GGA-PBE gives Mg3ZnO4 (Pm-3m) a formation energy per atom of -2.34 eV atom⁻¹. GGA-PBE predicts that CuAg2TaSe4 (P-42m) (remark: doubtful: it includes the strain energy of another functional's geometry) has a formation energy per atom of -0.46 eV atom⁻¹. MACE-MPA-0 (machine-learned potential) predicts that Cd3ZnO4 (Pmmm) has a formation energy per atom of -1.18 eV atom⁻¹. r²SCAN gives a thin film exposing the (010) face of AuCuSn2 (~11 Å thick ({0001} of the parent hexagonal lattice), outermost Sn replaced by In) a work function of 4.14 eV. GGA-PBE gives the (010) surface plane of SnSi3 (Fmm2) (4.8-Å-thick slab passivated with hydrogen) a valence band maximum below the vacuum level of 5.00 eV. PBE0@PBE predicts that the (100) surface plane of β-GaAlO3 (slab thickness = 5.9 Å) has a CBM depth below vacuum of 3.11 eV. GGA-PBEsol gives a neutral tin-on-silicon antisite (Sn_Si) in Sn2SiGe3 (P3m1) (periodic cell with 24 atoms) a mean radial displacement of the defect's first coordination shell (positive outward) of 0.149 Å and a largest displacement magnitude among host-lattice atoms of 0.178 Å. r2SCAN+rVV10 predicts that HfZr2Ni3Sn3 (Imm2) (remark: doubtful: it includes the strain energy of another functional's geometry) has a formation energy per atom of -0.75 eV atom⁻¹. PET-MAD-S 1.6 (machine-learned potential) predicts that Cr3Si-type Nb3Al has a volume per atom of 17.5 A^3/atom. r²SCAN predicts that L21 ScAu2In has a formation energy per atom of -0.70 eV atom⁻¹. r²SCAN gives the (11-20) surface plane of Be2YN2Br (P-6m2) (slab thickness = 7.8 Å) (remark: doubtful: the cells may differ in a second way, such as a distortion that only some of them made, so their differences needn't come from the stated change) a CBM depth below vacuum of 2.62 eV. PET-OMat-S (machine-learned potential) gives Ga3Al2PSb4 (Cm) a K0 of 50 GPa. r²SCAN gives MgCo2 (P6_3/mmc) a theoretical band gap of 0.00 eV. GGA-PBEsol gives the (100) surface plane of CoNi2Si6 (I4/mmm) (slab thickness = 5.7 Å) (remark: doubtful: it includes the strain energy of another functional's geometry) a surface energy σ of 1.80 J/m^2. MEAM (force field) predicts that Ni has a K0 of 188 GPa. Experimentally, Ni (Fm-3m) has a bulk modulus of 176 GPa (fcc, commercial purity). GLLB-SC predicts that a sheet of WMoS2Te2 (Cm) (1 layer) has a direction-averaged hole mass mh (harmonic mean) of 0.526 m0. GGA-PBE gives BiSc2N3 (Immm) an a of 3.306 Å, a unit-cell edge length b of 4.805 Å, a lattice constant c of 10.13 Å, a density ρ of 7.032 g/cm^3, a mean nearest-neighbour (NN) spacing of 2.257 Å and a minimum nearest-neighbour distance of 2.189 Å. r2SCAN+rVV10 predicts that a gallium substitutional on germanium (Ga_Ge) (site 2 of 2) in PtPdGeSi (Pm) (25% Ga doping) has a mean density of states in a window of roughly ±0.4 eV centred on EF of 0.241 states/eV per atom. LDA predicts that CdI2-type MgBr2 has a volume per atom of 25.0 A^3/atom. GGA-PBEsol predicts that a neutral nitrogen vacancy defect (v_N) in TiNbN2 (I4_1/amd) (periodic cell with 32 atoms) has a mean density of states in a window of roughly ±0.4 eV centred on EF of 0.456 states/eV per atom. PBE0@PBE predicts that the (11-20) surface plane of CuPt-ordered Ga2PAs (R3m) (slab thickness = 4.0 Å) has a valence band maximum below the vacuum level of 6.19 eV. GGA-PBE predicts that Ti2Co2NiSi4 (P3m1) (remark: doubtful: it includes the strain energy of another functional's geometry) has a formation energy per atom of -0.38 eV atom⁻¹. SevenNet-l3i5 (machine-learned potential) gives a bismuth substitutional on magnesium (Bi_Mg) in SrMg2FeH8 (P-3m1) (on 1 of 6 sublattice sites) a ΔE_sub of 2.26 eV. GGA-PBEsol gives Cl substituting for O (site 3 of 3) in Ca3WO6 (P21/c) (4.17% Cl) a theoretical widest gap in the density of states around EF of 3.156 eV and a theoretical HOMO-LUMO gap of 0.000 eV. In the lab, undoped Ca3WO6 (P21/c) shows a band gap of 3.6 eV (powder, diffuse reflectance). GGA-PBEsol gives PbSnSe2 (R-3m) an a of 4.259 Å, a lattice constant c of 20.89 Å, a density ρ of 7.343 g/cm^3, a mean nearest-neighbour (NN) spacing of 2.997 Å and a minimum nearest-neighbour distance of 2.980 Å. PET-OMat-S (machine-learned potential) predicts that C (Ia-3) has a volume per atom of 5.6 A^3/atom. As measured, C (Fd-3m) has a volume of 5.67 Å³/atom (293 K, diffraction). r²SCAN gives In2O3 (R3m) an a of 3.507 Å and a lattice constant c of 18.91 Å. PBE+D3(BJ) predicts that a 2D sheet of InGaTe2 (P6_3mc) (2L) (remark: doubtful) has a CBM depth below vacuum of 4.06 eV. GGA-PBEsol gives InAlPAs (P3m1) a volume per atom of 24.0 A^3/atom. WC gives W substituting for Mo in Mo (Im-3m) (12.5% W) a mean density of states in a window of roughly ±0.4 eV centred on EF of 0.601 states/eV per atom. PW91 predicts that a neutral O vacancy (site 2 of 2) in HfZrTi2O8 (I-4m2) (36-atom cell, from the pure elements) (remark: doubtful: it includes the strain energy of another functional's geometry) has a defect formation enthalpy ΔHf of 5.96 eV. LDA predicts that AlAs has a volume per atom of 22.5 A^3/atom. Experimentally, it has a volume of 22.67 Å³/atom (diffraction).